Calculated properties

Crystal	Space group	Case	expt.	Functional	Remark	Result
Sc3InAlN5	C2/c	-	-	PBE	-	volume 11.2 Å³ per atom
GeSi5N8	Pm	(010) in-plane biaxial strain of +1%, no out-of-plane cell relaxation	-	GFN1-xTB (tight binding)	-	energy relative to the unstrained cell 3.139 meV/atom; mean in-plane stress, positive in tension 4.258 GPa
MgCdGa4O8	F-43m	-	-	MACE-MPA-0 (machine-learned potential)	-	lowest optical phonon at the zone centre (negative if imaginary) 121.0 cm⁻¹
GaB2N3	Imm2	-	-	HSE06@PBE	-	calculated band gap 4.19 eV
Hg3Bi2S2Cl8	C2/m	-	band gap = 3.26 eV (optical measurement)	HSE06@PBE	-	calculated band gap 4.03 eV
HfZr2GeO8	C222	-	-	r2SCAN	-	volume 13.2 Å³ per atom
copper aluminium ditelluride (CuAlTe2)	P3m1	-3% (0001) biaxial strain	-	AM05	-	lowest optical phonon at the zone centre (negative if imaginary) 33.67 cm⁻¹
B6N5P	R3	(0001) in-plane biaxial strain of -3.6%, no out-of-plane cell relaxation	-	PBEsol	-	hole mass (harmonic mean over directions) 0.755 m_e; energy relative to the unstrained cell 53.97 meV/atom; mean in-plane stress, positive in tension -37.75 GPa
In4P3As	Pm	-	-	PBEsol	-	formation energy -0.19 eV per atom
RbNaH2O2	Pm	[001] axis strained uniaxially by -1%	-	PBEsol	-	lattice constant a 4.217 Å; lattice constant b 4.014 Å; lattice constant c 5.855 Å; density 2.533 g/cm³; mean distance to the nearest neighbour 1.480 Å; shortest distance from Rb to its first shell of neighbours 2.790 Å
wurtzite mercury(II) telluride	P63mc	lattice fixed to that of CdTe	unstrained HgTe (4-coordinated): bulk modulus = 42.3 GPa	PET-MAD-S 1.6+D3(BJ) (machine-learned potential)	-	bulk modulus 45 GPa
Pb2GaNbO6	P4/mmm	-	-	PBE	doubtful	mean electron effective mass 0.43 electron masses
NaLiGa8	C2/m	-	-	rVV10	doubtful: it includes the strain energy of another functional's geometry	formation energy -0.11 eV per atom
LaCuOSe	P4/nmm	on the lattice of LaCuOS	-	PBEsol	-	mean distance to the nearest neighbour 2.384 Å; mean distance from the Se site to its 4 nearest neighbours 2.442 Å
CaCrBO4	Ccc2	-	-	PBE+U	-	volume 13.9 Å³ per atom
HfSeN2S	I-4m2	-	-	LDA	-	volume 15.1 Å³ per atom